DFT results

rhombohedral KSbSeTe (R3m, No. 160) by PET-MAD-S 1.6 (machine-learned potential) → shear modulus (Hill average) 15.91 GPa, Young's modulus (Hill average) 40.29 GPa, elastic constant C11 52.34 GPa, elastic constant C12 17.23 GPa, elastic constant C13 18.72 GPa, elastic constant C33 44.54 GPa
monoclinic CsCrSb2S7 (C2, No. 5) by SevenNet-l3i5 (machine-learned potential) → shear modulus (Hill average) 5.47 GPa, Young's modulus (Hill average) 13.91 GPa, Poisson's ratio (Hill average) 0.270, longitudinal speed of sound in a polycrystal 2.404 km/s, transverse speed of sound in a polycrystal 1.349 km/s, elastic Debye temperature 139.7 K
Ta4Co5 (I4/mmm) by PET-OMat-S (machine-learned potential) → shear modulus (Hill average) 81.32 GPa, Young's modulus (Hill average) 217.1 GPa, elastic constant C11 298.5 GPa, elastic constant C12 197.6 GPa, elastic constant C13 177.5 GPa, elastic constant C33 276.2 GPa
orthorhombic Bi2S2Se (Immm, No. 71) by PBEsol → shear modulus (Hill average) 12.59 GPa, Young's modulus (Hill average) 34.17 GPa, Poisson's ratio (Hill average) 0.356, longitudinal speed of sound in a polycrystal 2.988 km/s, transverse speed of sound in a polycrystal 1.411 km/s
hexagonal xenon (P63/mmc, No. 194) by rVV10 → shear modulus (Hill average) 3.13 GPa, Young's modulus (Hill average) 8.03 GPa, energy relative to the fcc structure -0.05 meV/atom, Poisson's ratio (Hill average) 0.280
tetragonal TlPb2F5 (I4/mmm, No. 139), on the lattice of CsPb2F5 by rev-vdW-DF2 → shear modulus (Hill average) 10.04 GPa, Young's modulus (Hill average) 26.33 GPa, elastic constant C11 85.62 GPa, elastic constant C12 31.39 GPa, elastic constant C13 3.45 GPa
tetragonal ScS4 (P4/mcc, No. 124) by MACE-MPA-0 (machine-learned potential) → shear modulus (Hill average) 18.32 GPa, Young's modulus (Hill average) 47.86 GPa, elastic constant C11 81.50 GPa, elastic constant C12 53.85 GPa, elastic constant C13 10.33 GPa, elastic constant C33 70.87 GPa
quaternary Heusler CrFeCoGe by MACE-MPA-0 (machine-learned potential) → shear modulus (Hill average) 49.38 GPa, Young's modulus (Hill average) 135.8 GPa, elastic constant C11 203.4 GPa, elastic constant C12 171.0 GPa, elastic constant C44 99.50 GPa, Poisson's ratio (Hill average) 0.376
trigonal InGa5P3Sb3 (P3m1, No. 156) by PET-OMat-S (machine-learned potential) → shear modulus (Hill average) 27.88 GPa, Young's modulus (Hill average) 70.68 GPa, elastic constant C11 87.69 GPa, elastic constant C12 31.14 GPa, elastic constant C13 27.61 GPa, elastic constant C33 109.8 GPa
monoclinic Co2Ag2CuIr (C2/m, No. 12) by PET-OMat-S (machine-learned potential) → shear modulus (Hill average) 34.85 GPa, Young's modulus (Hill average) 96.54 GPa, Poisson's ratio (Hill average) 0.385, longitudinal speed of sound in a polycrystal 4.032 km/s, transverse speed of sound in a polycrystal 1.743 km/s, elastic Debye temperature 242.0 K
orthorhombic BaIrGa2 (Cmcm, No. 63) by SevenNet-0 (machine-learned potential) (remark: doubtful: it relaxed to a cell whose proportions differ from the given one's by over 8%) → shear modulus (Hill average) 14.99 GPa, Young's modulus (Hill average) 41.60 GPa, Poisson's ratio (Hill average) 0.388, longitudinal speed of sound in a polycrystal 3.129 km/s, transverse speed of sound in a polycrystal 1.340 km/s, elastic Debye temperature 157.8 K
antifluorite dimagnesium carbide by optB86b-vdW → shear modulus (Hill average) 83.59 GPa, Young's modulus (Hill average) 193.8 GPa, elastic constant C11 284.9 GPa, elastic constant C12 -0.24 GPa, elastic constant C44 57.59 GPa
orthorhombic silver antimony telluride (Cmmm, No. 65), on the lattice of AuSbTe2 by PET-MAD-S 1.6 (machine-learned potential) → shear modulus (Hill average) 25.91 GPa, Young's modulus (Hill average) 67.83 GPa, Poisson's ratio (Hill average) 0.309, longitudinal speed of sound in a polycrystal 3.552 km/s, transverse speed of sound in a polycrystal 1.869 km/s, elastic Debye temperature 207.1 K [measured: unstrained AgSbTe2 (alloy, Fm-3m): longitudinal speed of sound 2.758 km/s (97% dense, ultrasonic pulse-echo), transverse speed of sound 1.629 km/s (97% dense, ultrasonic pulse-echo)]
rhombohedral Nb3Mo3GaGe (R3, No. 146), on the lattice of Nb3Mo3SnGe by PET-OMAD-S (machine-learned potential) → shear modulus (Hill average) 76.51 GPa, Young's modulus (Hill average) 197.9 GPa, elastic constant C11 258.8 GPa, elastic constant C12 107.1 GPa, elastic constant C13 113.6 GPa, elastic constant C33 249.9 GPa
tetragonal Ca4SbSe2Cl (I4/mmm, No. 139), on the lattice of Ca4AsSe2Cl by r2SCAN → shear modulus (Hill average) 33.03 GPa, Young's modulus (Hill average) 82.46 GPa, elastic constant C11 139.5 GPa, elastic constant C12 20.52 GPa, elastic constant C13 19.49 GPa
tetragonal Ti5Pt4Au (P4/mmm, No. 123) by PET-OMat-S (machine-learned potential) → shear modulus (Hill average) 75.39 GPa, Young's modulus (Hill average) 197.3 GPa, elastic constant C11 267.6 GPa, elastic constant C12 106.6 GPa, elastic constant C13 128.8 GPa, elastic constant C33 289.3 GPa